{"formula": "HfPtSi₂", "sg": "Pmn2₁", "xc": "DFT-PBE", "lattice constant a [Å]": 4.106, "lattice constant b [Å]": 5.769, "lattice constant c [Å]": 5.293, "density [g/cm³]": 11.38, "mean distance to the nearest neighbour [Å]": 2.596, "shortest distance between two atoms [Å]": 2.540}
{"formula": "wurtzite cadmium sulfide", "sg": "P6₃mc", "case": "Sb replacing Cd (SbCd), doped with 5.56% antimony", "xc": "DFT-HSE06", "calculated widest gap near the Fermi level [eV]": 1.214, "calculated gap between filled and empty levels [eV]": 0.109, "net spin moment of the cell [μB]": 1, "largest spin moment on one atom [μB]": 0.334, "experimental value": "undoped CdS (P63mc): band gap 2.41 eV"}
{"formula": "MoSSe", "sg": "P-3m1", "case": "sheet, 2 layers", "xc": "HSE06@PBE", "calculated band gap [eV]": 1.4, "experimental value": "MoSSe (P3m1): optical gap 1.78 eV (film, 1 layer, 0 K, photoluminescence of the neutral exciton)"}
{"formula": "Ni2Al5", "sg": "R-3m", "xc": "DFT-PBE", "density of states within about 0.2 eV of the Fermi level [states/eV per atom]": 0.426}
{"formula": "TlSe-type InTlTe2", "sg": "I4/mcm", "case": "(101) surface, 8.1 Å film", "xc": "DFT-PBEsol", "remark": "doubtful: the cells may differ in a second way, such as a distortion that only some of them made, so their differences needn't come from the stated change", "surface energy [J/m2]": 0.0}
{"formula": "CoNi₃", "sg": "I4/mmm", "xc": "PET-OMat-S (machine-learned potential)", "elastic constant C44 [GPa]": 134.9, "Poisson's ratio (Hill average)": 0.284, "longitudinal speed of sound in a polycrystal [km/s]": 5.955, "transverse speed of sound in a polycrystal [km/s]": 3.271, "elastic Debye temperature [K]": 491.4}
{"formula": "YAg₄In", "sg": "F4̄3m", "xc": "DFT (LDA)", "density of states within about 0.4 eV of the Fermi level [states/eV per atom]": 0.146}
{"formula": "Mg6CuSn", "sg": "Amm2", "case": "In substituting for Mg (site 1 of 4), 16.7% In", "xc": "DFT-PBE", "remark": "doubtful", "change in volume per atom [%]": 1.639}
{"formula": "SbAs₃P₄", "sg": "P1", "xc": "PBE+D3(BJ)", "calculated band gap [eV]": 0.0}
{"formula": "orthorhombic tridymite (silica)", "sg": "C222₁", "case": "(110) surface, t_film = 4.4 Å", "xc": "HSE06@PBE", "ionization potential [eV]": 9.7, "experimental value": "SiO2 (amorphous): ionisation energy 9.4 eV"}
{"formula": "Ta₄Nb₂AsPC₄", "sg": "Cm", "xc": "PET-OMAD-S (machine-learned potential)", "transverse speed of sound in a polycrystal [km/s]": 2.619, "elastic Debye temperature [K]": 363.9}
{"formula": "indium nitride (InN)", "case": "film with its surfaces parallel to the (110) planes, ~11 Å thick, outermost In replaced by Ga", "xc": "DFT-PBEsol", "electron affinity [eV]": 5.2}